Q: What does r²SCAN+D3(BJ) give for orthorhombic copper(I) dicyanamide (CuC2N3) in No. 63?
A: The lattice parameter a is 3.370 Å, the b is 5.788 Å and the lattice parameter c is 15.59 Å.
Measurements on it find a = 3.563, b = 6.111, c = 15.259 Å (293 K, powder X-ray diffraction, on the paper's own axes).

Q: What does r2SCAN give for tetragonal Y5CuGa4 in No. 123?
A: The lattice parameter a is 3.517 Å, the lattice parameter c is 18.05 Å, the crystallographic density Dx is 5.853 g/cm3, the nearest-neighbor distance averaged over all atoms is 3.064 Å and the smallest interatomic separation is 3.020 Å.

Q: What does r2SCAN give for tetragonal Rb3PtO4 in No. 139?
A: The lattice parameter a is 6.555 Å and the lattice parameter c is 7.304 Å.

Task: estimate the r2SCAN result for lead at the indium position (PbIn) (site 1 of 2) in monoclinic HgIn2Se2Te2 in No. 5 (1 in 10).
Answer: lattice parameter a 8.682 Å, b 12.03 Å, lattice parameter c 6.220 Å, mean dopant–neighbour distance over the 4 closest atoms 2.903 Å and volumetric strain based on volume per atom 1.144 %

Q: What does r2SCAN give for tetragonal ScMnRh2 in No. 123?
A: The lattice parameter a is 4.383 Å and the lattice parameter c is 3.158 Å.

Q: What does r²SCAN+D3(BJ) give for In4Ga4Se7Te in P1?
A: The lattice parameter a is 3.916 Å, the b is 6.782 Å and the lattice parameter c is 17.19 Å.

Task: estimate the r2SCAN result for manganese at the gold position (MnAu) in blue gold (AuIn2) (1 in 8) (remark: doubtful: a missing or small moment may come from starting with too little spin, or none).
Answer: lattice parameter a 6.529 Å, mean dopant–neighbour distance over the 8 closest atoms 2.682 Å and volumetric strain based on volume per atom -1.696 %

Task: estimate the r2SCAN result for magnesium at the zinc position (MgZn) in trigonal BaSrPd2Zn2 in No. 164 (1 in 8).
Answer: lattice parameter a 4.455 Å, lattice parameter c 8.947 Å, mean dopant–neighbour distance over the 3 closest atoms 2.641 Å and volumetric strain based on volume per atom 1.337 %

Q: What does r2SCAN give for tetragonal BaPt2Ga2 in No. 139?
A: The lattice parameter a is 4.418 Å and the lattice parameter c is 10.97 Å.

Task: estimate the PBEsol result for orthorhombic SrMgZnGe2 in No. 22.
Answer: lattice parameter a 6.184 Å, b 6.187 Å, lattice parameter c 11.13 Å, crystallographic density Dx 5.029 g/cm3, nearest-neighbor distance averaged over all atoms 2.750 Å and average distance from Sr to its 16 nearest neighbors 3.442 Å

Q: What does r2SCAN give for germanium at the aluminum position (GeAl) in orthorhombic In3AlAsSb3 in No. 25 (1 in 4)?
A: The lattice parameter a is 4.526 Å, the b is 8.984 Å, the lattice parameter c is 6.294 Å, the mean dopant–neighbour distance over the 4 closest atoms is 2.688 Å and the volumetric strain based on volume per atom is 0.795 %.

Q: What does r2SCAN give for lutetium at the ruthenium position (LuRu) in C54 RuAl2 (1 in 8)?
A: The lattice parameter a is 4.805 Å, the b is 8.151 Å, the lattice parameter c is 8.864 Å, the mean dopant–neighbour distance over the 10 closest atoms is 2.797 Å and the volumetric strain based on volume per atom is 5.249 %.

Q: What does r2SCAN give for tetragonal Mg2Sc3Hf in No. 123?
A: The lattice parameter a is 3.249 Å, the lattice parameter c is 13.31 Å, the crystallographic density Dx is 4.279 g/cm3, the nearest-neighbor distance averaged over all atoms is 3.167 Å and the average distance from Hf to its 12 nearest neighbors is 3.181 Å.

Q: What does r2SCAN give for Re substituting for Ti in A15 Ti3Ir in Pm-3n (1 in 24)?
A: The lattice parameter a is 4.987 Å, the mean dopant–neighbour distance over the 14 closest atoms is 2.881 Å and the volumetric strain based on volume per atom is -0.517 %.

Task: estimate the r2SCAN result for aluminum at the silicon position (AlSi) (site 3 of 3) in tetragonal Si5GeSn4 in No. 119 (1 in 15).
Answer: lattice parameter a 4.191 Å, lattice parameter c 29.81 Å, mean dopant–neighbour distance over the 4 closest atoms 2.582 Å and volumetric strain based on volume per atom 0.611 %

Task: estimate the PBEsol result for Cr substituting for Mn in MnCu2Ga in Fm-3m (1 in 8).
Answer: lattice parameter a 5.845 Å, mean dopant–neighbour distance over the 8 closest atoms 2.554 Å and volumetric strain based on volume per atom 0.104 %

Task: estimate the r2SCAN result for Nb4VRu in P4/mmm.
Answer: lattice parameter a 3.199 Å and lattice parameter c 9.658 Å

Q: What does r2SCAN give for cubic Y4AsSe3 in No. 221?
A: The lattice parameter a is 5.773 Å.

Task: estimate the HSE06+D3 result for trigonal In2TeSe in No. 164.
Answer: lattice parameter a 4.176 Å, lattice parameter c 17.58 Å, crystallographic density Dx 5.454 g/cm3, nearest-neighbor distance averaged over all atoms 2.738 Å and average layer-to-layer distance 8.792 Å

Task: estimate the r2SCAN result for hafnium at the niobium position (HfNb) in fergusonite lanthanum niobate (1 in 4).
Answer: lattice parameter a 7.322 Å, b 11.50 Å, lattice parameter c 5.208 Å, mean dopant–neighbour distance over the 4 closest atoms 2.012 Å and volumetric strain based on volume per atom -0.129 %

Task: estimate the PBEsol result for La3Ag4Sn2Ge2 in C2/m.
Answer: lattice parameter a 8.488 Å, b 15.27 Å and lattice parameter c 4.614 Å

Task: estimate the r2SCAN result for Y substituting for La in LaAuBi2 in P4/nmm (1 in 8).
Answer: lattice parameter a 4.690 Å, lattice parameter c 10.17 Å, mean dopant–neighbour distance over the 12 closest atoms 3.353 Å and volumetric strain based on volume per atom -0.791 %

Q: What does r2SCAN give for cubic VMoMn4 in No. 216?
A: The lattice parameter a is 6.576 Å.

Q: What does r2SCAN give for magnesium at the zinc position (MgZn) (site 3 of 3) in tetragonal Sc4AuZn3 in No. 123 (1 in 12)?
A: The lattice parameter a is 4.751 Å, the lattice parameter c is 6.691 Å, the mean dopant–neighbour distance over the 8 closest atoms is 2.984 Å and the volumetric strain based on volume per atom is 1.268 %.

Task: estimate the PBEsol result for indium at the aluminum position (InAl) in cubic manganese aluminum (MnAl) in No. 221 (1 in 16).
Answer: lattice parameter a 2.930 Å, mean dopant–neighbour distance over the 8 closest atoms 2.596 Å and volumetric strain based on volume per atom 1.718 %

Q: What does r2SCAN give for tetragonal HfTiTa2Ge2 in No. 107?
A: The lattice parameter a is 3.827 Å, the lattice parameter c is 14.47 Å, the crystallographic density Dx is 11.49 g/cm3, the nearest-neighbor distance averaged over all atoms is 2.699 Å and the smallest interatomic separation is 2.681 Å.

Q: What does r2SCAN give for beryllium at the silicon position (BeSi) in CrB-type scandium monosilicide (3.12% Be)?
A: The lattice parameter a is 3.992 Å, the b is 9.890 Å, the lattice parameter c is 3.661 Å, the mean dopant–neighbour distance over the 2 closest atoms is 2.258 Å and the volumetric strain based on volume per atom is -0.107 %.

Task: estimate the r2SCAN result for manganese at the nickel position (MnNi) (site 3 of 3) in trigonal IrCo8Ni3 in No. 156 (16.7% Mn).
Answer: lattice parameter a 2.540 Å, lattice parameter c 24.20 Å, mean dopant–neighbour distance over the 12 closest atoms 2.546 Å and volumetric strain based on volume per atom 1.164 %

Task: estimate the r2SCAN result for trigonal CoPtCu4 in No. 164.
Answer: lattice parameter a 2.604 Å, lattice parameter c 12.57 Å, crystallographic density Dx 11.44 g/cm3, nearest-neighbor distance averaged over all atoms 2.534 Å and smallest interatomic separation 2.516 Å

Task: estimate the r2SCAN result for monoclinic CaLaAgSe3 in No. 11.
Answer: lattice parameter a 8.559 Å, b 4.185 Å and lattice parameter c 9.273 Å

Task: estimate the PBEsol result for Ir substituting for Co (site 1 of 3) in Rh2Co5 in R-3m (20% Ir).
Answer: lattice parameter a 2.603 Å, lattice parameter c 43.34 Å, mean dopant–neighbour distance over the 12 closest atoms 2.622 Å and volumetric strain based on volume per atom 4.598 %

Task: estimate the PBEsol result for manganese at the tin position (MnSn) in monoclinic Sc3SnO in No. 12 (1 in 6).
Answer: lattice parameter a 8.746 Å, b 8.747 Å, lattice parameter c 4.375 Å, mean dopant–neighbour distance over the 12 closest atoms 3.013 Å and volumetric strain based on volume per atom -1.658 %